DFT results

At the BLYP+D3 level, Mg2SnZnO4 (space group P2/m) shows a theoretical Eg^dir of 1.368 eV.
At the r²SCAN level, monoclinic Cu2S3Si (space group Cc) (-1.5% biaxial strain parallel to (001)) shows a theoretical Eg^dir of 1.583 eV. Measurements on unstrained Cu2S3Si (Cc) find a band gap of 2.56 eV (powder).